Calculated properties

Compound; Symmetry; Case; Theory; Mean atomic volume [Å³/atom]; expt.
CuAu-ordered GaInSb2; -; -3% biaxial strain in the (110) plane; DFT (PBE); 32.1; -
KScSn2O6 (potassium scandium tin oxide); Amm2; -; DFT (PBEsol); 13.3; -
RbAgF3; Pm-3m; started as Cmmm; DFT-LDA; 15.4; RbAgF3 (I4/mcm): volume 16.94 Å³/atom (diffraction)
Pd2Co2GeSi3; Pm; -; DFT (PBEsol); 13.3; -